First-principles data

## Mo4C3 (space group #160)
r²SCAN results
volume: 11.2 Å³/atom

## AgTa5 (space group #10)
PET-OMat-S (machine-learned potential) results
volume: 18.1 Å³/atom

## VNb3Se10 (space group #1)
PET-OMat-S (machine-learned potential) results
volume: 23.7 Å³/atom

## Rh2SrB2N (space group #139), at 2.5 GPa
HSE results
volume: 12.2 Å³/atom

## LiRhS2 (space group P-3m1)
HSE results
volume: 15.6 Å³/atom

## La4Cu2LiZnSi4 (space group Imm2)
HSE results
volume: 22.1 Å³/atom

## InNa2Gd3S6 (space group #12)
HSE results
volume: 24.7 Å³/atom

## RhIr5 (space group #123)
r²SCAN results
volume: 14.1 Å³/atom

## SnGeSiN4 (space group #74)
PET-OMat-S (machine-learned potential) results
volume: 10.7 Å³/atom

## karelianite (V2O3)
PET-OMat-S (machine-learned potential) results
remark: doubtful: it relaxed to a cell whose proportions differ from the given one's by over 8%
volume: 10.7 Å³/atom
measured: volume = 9.86 Å³/atom (diffraction)

## Bi2Zn2Ca (space group #12)
SevenNet-l3i5 (machine-learned potential) results
volume: 28.4 Å³/atom

## Mg2STe (space group #156)
r²SCAN results
volume: 27.9 Å³/atom

## ZnCu3V2 (space group #123)
GGA-PBEsol results
volume: 12.2 Å³/atom

## CuFr5O2Se (space group #123)
r²SCAN results
volume: 38.7 Å³/atom

## Au4H4SeS3 (space group Cm), -1.6% biaxial strain in the (100) plane
r2SCAN+D3(BJ) results
volume: 18.5 Å³/atom

## Nb5TaAs2P4 (space group #44)
PET-OMAD-S (machine-learned potential) results
volume: 16.1 Å³/atom

## Ti2MgO4 spinel (space group #227), +1% uniaxial strain along [001]
r2SCAN-L results
volume: 10.8 Å³/atom

## Ni3Y2P4 (space group #115)
GGA-PBEsol results
volume: 14.8 Å³/atom

## TaSr2RbO5 (space group #71)
r²SCAN results
volume: 16.1 Å³/atom

## NiSi2 (space group P4/mmm)
PET-OMat-S (machine-learned potential) results
volume: 13.1 Å³/atom
measured: NiSi2 (Fm-3m): volume = 13.17 Å³/atom (diffraction)

## Nb2Ca4Se9 (space group #176)
GGA-PBEsol results
volume: 27.2 Å³/atom

## MgSiO3 (space group #12), +2.4% biaxial strain in the (001) plane
PET-OMAD-S+D3(BJ) (machine-learned potential) results
volume: 10.2 Å³/atom
measured: unstrained MgSiO3 (Pbca): volume = 10.42 Å³/atom (diffraction)

## Bi3S3O2 (space group I4/mmm), -3% uniaxial strain along [100]
r2SCAN+D3(BJ)-ATM results
volume: 20.4 Å³/atom
measured: unstrained Bi3S3O2 (I4/mmm): volume = 20.31 Å³/atom (diffraction)

## RbIn2ClBr2 (space group I4/mmm)
mBEEF results
volume: 38.1 Å³/atom

## GaAg2Zr (space group #139)
r²SCAN results
volume: 18.1 Å³/atom

## BaWN3 (space group C2/m)
GGA-PBEsol results
volume: 16.6 Å³/atom

## NbSi (space group #62)
r²SCAN results
volume: 15.3 Å³/atom

## BN (space group #187), -4.5% uniaxial strain along [1-100]
GFN1-xTB (tight binding) results
volume: 9.0 Å³/atom
measured: unstrained BN (F-43m): volume = 5.91 Å³/atom (diffraction)

## BaSrV2O7 (space group C2)
GGA-PBEsol results
volume: 17.1 Å³/atom

## hcp Au (space group P63/mmc), -1% uniaxial strain along [11-20]
r²SCAN results
volume: 17.5 Å³/atom
measured: unstrained Au (P63/mmc): volume = 17.77 Å³/atom (diffraction)

## MoV6 (space group #148), +1.5% biaxial strain in the (0001) plane
HSE results
volume: 13.3 Å³/atom

## Zn3CdMgS5 (space group #160)
MACE-MPA-0+D3(BJ) (machine-learned potential) results
volume: 21.2 Å³/atom